Computed values

compound	symmetry	system	measured	method	remark	calculated smallest direct gap [eV]
orthorhombic C2Br3N	Cmc21	pressure: 3 GPa	-	TASK	-	3.538
tetragonal In4BP5	I-4m2	-	-	B3LYP	-	1.394
monoclinic Hf3SSe3Te2	Cm	-	-	HSE	doubtful	0.423
H-type lanthanum pyrosilicate	P-1	+1.5% strain applied along the [010] axis	-	DD-RSH-CAM	-	8.558
RaTiSeO6	P312	at 6 GPa	-	HSEsol	-	3.284
orthorhombic CsAlSe2	Immm	pressure: 8 GPa	-	r²SCAN	-	3.399
tetragonal sodium niobium oxide	P4mm	under +3.6% shear between [001] and [110]	unstrained NaNbO3 (Pbcm): smallest direct gap = 4.45 eV (295 K, spectroscopic ellipsometry)	RS-DDH	-	4.703
Kr	Fm-3m	at 4 GPa	Kr (solid, Fm-3m) at ambient pressure: band gap = 11.6 eV (single crystal)	M08-SO	-	10.68
triclinic C16H4Cl4N4	P-1	+0.5% equibiaxial strain in (001)	-	PBE0	-	3.024
monoclinic AlSbSe	Cm	-	-	HSE	-	2.260
AuRhS2	P63/mmc	-	-	HSE	-	2.103
triclinic C7H9NO2S	P1	pressure: 3 GPa	-	HSE06+D3	-	4.908
NaLiBeGeSe4	I-4	-0.5% uniaxial strain along [001]	-	SCAN0	-	4.316
orthorhombic ordered Sn0.25Ge0.75Se0.75Te0.25	Amm2	(100) plane strained biaxially by +2%, remaining dimensions unchanged	-	vdW-DF-C09	-	0.630
TlIBr6	P-1	on the lattice of KIBr6	-	RS-DDH	-	3.086
Sr2LuBiO6	C2/m	-0.8% biaxial strain in the (010) plane	-	PBEsol+D3	-	2.222